Computed values

r2SCAN+U predicts that BaLa2Cu2O6 (I4/mmm) has an atomic volume of 14 A^3/atom.

r2SCAN+rVV10 predicts that Hg5Re2O10 (P21/c) has an atomic volume of 17 A^3/atom.

hybrid DFT (HSE06) predicts that Ga4SbP3 (P-43m) has an atomic volume of 22 A^3/atom.

DFT-LDA predicts that In5Bi3 (I4/mcm) has an atomic volume of 27 A^3/atom.

hybrid DFT (HSE06) predicts that Rb2GeS3 (C2/m) has an atomic volume of 32 A^3/atom. In experiments on it, the volume is 30.40 Å³/atom (296 K, diffraction).

r2SCAN+U gives Li2Fe3F8 (P-1) an atomic volume of 11 A^3/atom.

hybrid DFT (HSE06) predicts that HfTe3O8 (Ia-3) has an atomic volume of 16 A^3/atom. When HfTe3O8 (Ia-3) is measured, the volume is 14.99 Å³/atom (diffraction).

r2SCAN+rVV10 predicts that AgCu2SbS4 (I-42m) has an atomic volume of 21 A^3/atom.